First-principles data

NiAs-type niobium(II) sulfide (P6$_3$/mmc, hexagonal) | MACE-MPA-0 (machine-learned potential) | atomic volume 15.7 Å³ per atom [experiment: volume 15.42 Å³/atom (diffraction)]
MnAl2 (P6/mmm) | HSE06 (remark: not the ground state; without LO-TO splitting) | top zone-centre optical mode 348 1/cm
WCuAl (Fmmm) | HSE06 | computed energy gap 0.00 eV
AlGa3S4Te2 (Cm) | MS1 | CBM effective mass 0.45 m_e
D022 NbPd3 (I4/mmm) | revTPSS | computed energy gap 0.00 eV
MgMn$_2$Se$_2$Te (Imm2, orthorhombic) | LDA (remark: not the ground state) | computed energy gap 0.25 eV
strontium monotelluride (P6$_3$/mmc, hexagonal), P = 1.5 GPa | r2SCAN | atomic volume 36.7 Å³ per atom
chalcostibite copper antimony disulphide, under uniaxial strain of +1% in the [001] direction | PBEsol | minimum optical phonon frequency ω$_{min}$ at the Γ point (imaginary modes negative) 31.35 1/cm | Tr(κ$_L$)/3 at room temperature 3.257 W/mK | directionally averaged lattice thermal conductivity at room temperature without isotope scattering 3.269 W/mK [experiment: unstrained CuSbS2 (Pnma): thermal conductivity 1.5 W/(m K) (300 K)]
Ba$_4$SbTe$_2$I (I4/mmm, tetragonal) | SevenNet-l3i5 (machine-learned potential) | c$_{44}$ 3.98 GPa | Poisson's ratio (Hill) 0.355 | longitudinal wave velocity of the polycrystalline aggregate 2.676 km s⁻¹ | transverse wave speed c$_T$ in a polycrystalline solid 1.269 km s⁻¹ | Debye temperature Θ$_D$ from the average sound velocity 119.6 K
Li$_6$YLuAs$_4$ (C2/m, monoclinic) | BLYP | atomic volume 18.0 Å³ per atom
PbS2 (Fd-3m) | PBEsol (remark: without LO-TO splitting) | top zone-centre optical mode 269 1/cm
Cd$_2$Al$_2$Se$_3$Te$_2$ (P$\bar{3}$m1, trigonal), lattice parameters set to Mg$_2$Al$_2$Se$_3$Te$_2$ values | HSE06+D3 | computed minimum vertical band gap 1.815 eV
RbBi$_2$ (Fd$\bar{3}$m, cubic) | PBEsol | bulk modulus B$_0$ 32 GPa
GeSi$_3$C$_6$ (Cm, monoclinic), P = 15 GPa | rMS-RPBEl | D(E) averaged from about 0.2 eV below to about 0.2 eV above E$_F$ 0.143 states/eV per atom
BaW$_2$S$_6$ (C2/m, monoclinic) | HISS+SOC (remark: without LO-TO splitting) | top zone-centre optical mode 451 1/cm
HfSnSi$_2$O$_8$ (I$\bar{4}$m2, tetragonal) | PBEsol | minimum optical phonon frequency ω$_{min}$ at the Γ point (imaginary modes negative) 134.4 1/cm | orientationally averaged electronic relative permittivity ε$_r$,∞ 4.026 | Tr(κ$_L$)/3 at room temperature 11.53 W/mK | phonon thermal conductivity perpendicular to the c-axis at room temperature 11.38 W/mK | κ$_L$,c(300 K) 11.84 W/mK | directionally averaged lattice thermal conductivity at room temperature without isotope scattering 11.62 W/mK